DFT results

DFT-r2SCAN predicts that the (100) surface plane of V7Ge (I4/mmm) (6.3 Å thick film) has a calculated band gap of 0.0 eV.
HSEsol predicts that the (11-20) surface plane of Mg4Ag3Sn (R-3m) (4.7 Å thick film) has a work function of 4.0 eV.
rVV10 predicts that a sheet of Zr4SnSe10 (C2/m) (2 layers) has an ionization energy of 5.9 eV.
WC predicts that the (001) surface plane of ordered Zr0.5Ti0.5O2 (C2/m) (21.7 Å thick film) has an electron affinity of 3.8 eV.
DFT (LDA) predicts that SrCaMgAsSb (Cmc2_1) (remark: doubtful: it includes the strain energy of another functional's geometry) has a formation energy of -1.1 eV per atom.
DFT-PBEsol gives the (11-20) surface plane of IrRhCoNi (R3m) (6.6 Å thick film) a magnetic moment of 0.7 μB per atom.
DFT-HSE06 gives substitutional S on the O site (site 1 of 3) in Sr2CaWO6 (P2_1/c) (1/24 substitution) a substitution energy of 3.5 eV.
DFT-r2SCAN predicts that substitutional S on the N site in CrMo2CN2 (P-6m2) (1/8 substitution) has a mean distance from the doped site to its 6 nearest neighbours of 2.293 Å.
r2SCAN+D3(BJ)-ATM predicts that the (001) surface plane of CrB-type YSi (5.7 Å thick film) has a surface energy of 1.5 J/m².
DFT-HSE06 gives a (100) film of Au2Ag12In5 (about 13 Å thick (on the ordered crystal's own axes), with Al for the outermost In) a calculated band gap of 0.0 eV.
DFT-PBEsol predicts that the (11-20) surface plane of ordered In0.25Al0.75P0.5As0.5 (R3m) (10.0 Å thick film) has an electron affinity of 4.6 eV.
DFT-PBEsol gives a neutral N vacancy defect (site 1 of 3) in Zr4N3 (R3m) (zirconium-rich, 28 atoms/cell) a formation energy of 0.1 eV.
DFT-r2SCAN gives Pd4Al (P2_13) a volume of 15 Å³ per atom.
N12 predicts that a neutral Cr-on-Si antisite in CrSi2 (Fddd) (36-atom cell, Si-rich) has a formation energy of 3.5 eV.
DFT-r2SCAN predicts that L12 UPb3 (remark: not the ground state) has a density of states within about 0.4 eV of the Fermi level of 1.355 states/eV per atom, a spin polarisation near the Fermi level of 58.70 % and a largest spin moment on one atom of 2.748 μB. Measurements on it find an ordered moment of 1.7 μB (AuCu3 type, for U, neutron diffraction or Mössbauer).
r2SCAN+rVV10 predicts that Cu substituting for Ir in MoIr3 (P63/mmc) (1 in 18) has a density of states within about 0.4 eV of the Fermi level of 0.620 states/eV per atom.
DFT-HSE06 predicts that Na3AuO2 (P4_2/mnm) has a lattice constant a of 9.708 Å, a lattice constant c of 4.574 Å, a density of 4.591 g/cm³, a mean distance to the nearest neighbour of 2.146 Å and a shortest distance between two atoms of 1.997 Å. In experiments on it, a = 9.705, c = 4.578 Å (diffraction).
DFT-HSE06 predicts that Cr2CuAgSbS6 (C2) has a magnetic moment of 0.5 μB per atom.
DFT-PBEsol gives substitutional F on the O site (site 1 of 2) in BaO2 (Cmce) (1/16 substitution) a net spin moment of the cell of 1 μB and a largest spin moment on one atom of 0.122 μB.
BEEF-vdW predicts that ordered AgZnAl0.5Ga0.5Se3 (P1) (remark: doubtful: the gap is so narrow that the bands may be inverted) has an electron effective mass of 0.08 electron masses.
OFR2 gives NbVInC (P-3m1) a density of states within about 0.4 eV of the Fermi level of 0.586 states/eV per atom.
DFT-PBEsol predicts that the (010) surface plane of CsHSe (P2_1/m) (11.1 Å thick film) has an electron affinity of 1.6 eV.
DFT (LDA) gives CoPt2Ni3 (Cm) a magnetic moment of 0.7 μB per atom.
DFT-HSE06 predicts that substitutional Pd on the Cu site (site 3 of 3) in Y4CoCu3 (Pmm2) (1/12 substitution) (remark: doubtful: it includes the strain energy of another functional's geometry) has a substitution energy of -1.7 eV.